Simulation summary

[LMBJ] tetragonal RbInS2 (space group #119): calculated band gap = 2.9 eV
[hybrid DFT (HSE06)] beta-CuGaO2: calculated band gap = 1.3 eV; vs experiment: band gap 1.47 eV (powder, diffuse reflectance absorption edge)
[WC] orthorhombic ScGaO3 (space group #54): calculated band gap = 3.7 eV
[rev-vdW-DF2] InBr (space group Cmcm): calculated band gap = 1.1 eV; vs experiment: band gap 2.13 eV (single crystal, 2 K, wavelength-modulated absorption)
[DFT (PBEsol)] tetragonal W5Cu (space group #123): calculated band gap = 0.0 eV
[DFT (PBEsol)] tetragonal Na2ZnO2 (space group #139): calculated band gap = 1.7 eV
[DFT (PBEsol)] Mg2Pd2Al (space group Immm), +1.5% uniaxial strain along [001], other dimensions held: calculated band gap = 0.0 eV
[hybrid DFT (HSE06)] chalcopyrite CdGeAs2 (space group #122): calculated band gap = 0.5 eV; vs experiment: band gap 0.53 eV
[hybrid DFT (HSE06)] trigonal TaNbSi2C4 (space group #156), -3% biaxial strain in the (10-10) plane: calculated band gap = 0.0 eV
[hybrid DFT (HSE06)] infinite-layer SrCuO2 (space group #123), +3.6% uniaxial strain along [110]: calculated band gap = 0.0 eV; vs experiment: unstrained SrCuO2 (phase not stated): optical gap 1.8 eV
[DFT (PBEsol)] BeMg4Se5 (space group I-4), on the lattice of BeCd4Se5: calculated band gap = 2.4 eV
[WC] tetragonal LaPdMnGe2 (space group #119): calculated band gap = 0.0 eV